Calculated properties

Calculations on CdHgIn2Al2O8 (Pm) (-1.6% biaxial strain in the (001) plane) with DFT-PBE yield a longest In–neighbour distance in the first coordination sphere of 2.234 Å and an out-of-plane strain normal to (001) of 1.339 %. Calculations on Hf1 S4 Zr1 (#164) ((0001)-plane biaxial strain: -0.8%) with HSEsol yield a calculated smallest direct gap of 2.292 eV. Calculations on Bi1 Cu2 Sn1 (#187) with DFT-PBE (remark: doubtful) yield an average Fermi velocity of 8.421 10⁵ m/s. Calculations on chromium(III) nitride (CrN) (#194) with DFT (LDA) yield a calculated E_g of 0.00 eV. With PW91, we obtain for Hf1 N3 Ti1 Zr1 (#156) (remark: doubtful: it includes the strain energy of another functional's geometry) a formation energy per atom of -2.00 eV per atom. Calculations on TiSiC2 (P63mc) with DFT-PBEsol yield a calculated smallest direct gap of 1.005 eV. Calculations on Ge4SSeTe2 (Pm) with HSE06@PBE yield a calculated smallest direct gap of 0.892 eV. Calculations on Al1 As4 Ga3 (#6) ((001) in-plane biaxial strain of +2%, no out-of-plane cell relaxation) with BLYP+D3 yield a calculated E_g of 0.39 eV. In the lab, Ga0.75Al0.25As (alloy, F-43m) shows a band gap of 1.81 eV (film, 300 K, direct, reflectivity). With DFT-PBEsol, we obtain for a 2D slab of zirconium(IV) telluride (ZrTe₂) (uniaxial strain of +1% parallel to the shortest primitive vector, no Poisson relaxation) (remark: without LO-TO splitting) a maximum zone-center phonon frequency (no LO-TO splitting) of 213 cm^-1. With revPBE, we obtain for RuB2 (Pmmn) a calculated E_g of 0.00 eV. Experiment gives it a band gap of 0 eV (a metal, no gap). Calculations on cubic vacancy-ordered double perovskite rubidium hexaiodotellurate(IV) with DFT-PBE yield a V/N of 47.1 A^3/atom. Calculations on Cu1 N2 Rb1 Sc1 (#115) with DFT-PBE yield an a-axis lattice constant of 3.867 Å, a c-axis lattice parameter of 6.414 Å, a density of 3.843 g/cc, a mean nearest-neighbour (NN) spacing of 2.296 Å, a distance from nitrogen to the closest atom in its first coordination shell of 2.105 Å and a longest N–neighbour distance in the first coordination sphere of 2.105 Å. Calculations on dinickel orthosilicate (Ni₂SiO₄) (#227) (ISPIN = 1) with DFT-PBE yield a V/N of 9.5 A^3/atom. As measured, Ni2SiO4 (Fd-3m) has a volume of 9.30 Å³/atom (296 K, diffraction). With DFT-PBEsol, we obtain for Cd1 Cu3 O4 (#156) a density of states within about 0.2 eV of the Fermi energy of 0.997 states/eV per atom. With PBE+D3(BJ), we obtain for Hf1 S2 Se2 Zr1 (#6) (under uniaxial strain of +1.6% in the [010] direction) a V/N of 23.2 A^3/atom. With PBE+D3(BJ), we obtain for Mo1 Se2 Te2 W1 (#156) (under uniaxial strain of -1.6% in the [1-100] direction) a total energy per atom referenced to zero strain of 2.871 meV/atom and a σ (uniaxial, tension positive) of -2.643 GPa. Calculations on BaCaTi2O6 (R3m) with DFT-PBE yield an average electron effective mass of 1.32 m₀. With DFT (LDA), we obtain for cadmium dichloride (CdCl₂) (#166) (remark: without LO-TO splitting) a maximum zone-center phonon frequency (no LO-TO splitting) of 238 cm^-1. With DFT (r2SCAN), we obtain for Hg2 S1 Te1 (#156) ((0001)-plane biaxial strain: -2%) a total energy per atom referenced to zero strain of 6.029 meV/atom and an average in-plane stress (σ_xx + σ_yy)/2 (tensile > 0) of -1.565 GPa. With PBE+D3(BJ), we obtain for Ga2 Se1 Te1 (#164) ((0001)-plane biaxial strain: +1.2%) a lowest zone-centre optic mode frequency (negative when imaginary) of 12.73 cm^-1. With PET-OMat-S (machine-learned potential), we obtain for Al2 Ni1 Rh1 (#12) a formation energy per atom of -0.57 eV per atom. With DFT-PBE, we obtain for Ga4P2AsSb (Pmm2) (remark: doubtful: the gap is so narrow that the bands may be inverted) an average electron effective mass of 0.03 m₀. With PBE+D3(BJ), we obtain for Pt1 Se1 Te1 (#156) (at 0.5 GPa) a V/N of 21.6 A^3/atom. Calculations on WMoO6 (Imma) (-1.5% biaxial strain in the (001) plane) with DFT (r2SCAN) (remark: doubtful) yield a total energy per atom referenced to zero strain of 8.285 meV/atom. Calculations on half-Heusler MnPtSn with DFT (LDA) yield a density of states within about 0.2 eV of the Fermi energy of 0.675 states/eV per atom, an average Fermi velocity of 4.797 10⁵ m/s, a spin polarization around the Fermi energy of -22.66 % and a highest spin magnetic moment among all atomic sites of 3.570 μB. When it is measured, the ordered moment is 3.52 μB (cubic half-Heusler, for Mn, 2 K, powder neutron diffraction). Calculations on Mg4 Mn1 O5 (#166) (under uniaxial strain of -0.8% in the [0001] direction) with PBEsol+U yield a total magnetic moment per atom of 0.50 Bohr magnetons per atom. With DFT-PBEsol, we obtain for HfSn3Se8 (Cmmm) (at 1 GPa) an a-axis lattice constant of 10.29 Å, a unit cell dimension b of 11.16 Å, a c-axis lattice parameter of 5.171 Å, a density of 6.524 g/cc and a mean nearest-neighbour (NN) spacing of 2.777 Å. With PBE+D3(BJ), we obtain for Pt1 S4 Zr1 (#10) (under uniaxial strain of +1.5% in the [010] direction) a hole effective mass (harmonic mean over directions) of 0.500 m₀, a total energy per atom referenced to zero strain of 1.910 meV/atom and a σ (uniaxial, tension positive) of 2.176 GPa. Calculations on Cd6 S1 Se1 Te4 (#143) (under uniaxial strain of +1.2% in the [1-100] direction) with DFT (r2SCAN) yield an average lateral strain of -0.419 %. With MACE-MPA-0 (machine-learned potential), we obtain for Cd1 Hg1 S1 Se1 (#156) a compression modulus of 43 GPa. With DFT-PBE, we obtain for O4 Ti1 V1 (#65) (lattice fixed to that of ZrTiO₄) a density of states within about 0.2 eV of the Fermi energy of 0.646 states/eV per atom, a spin polarization around the Fermi energy of 100 % and a highest spin magnetic moment among all atomic sites of 0.922 μB. Calculations on Cd1 Pb1 S3 Sn1 (#107) with PET-OMAD-S (machine-learned potential) yield a V/N of 23.3 A^3/atom.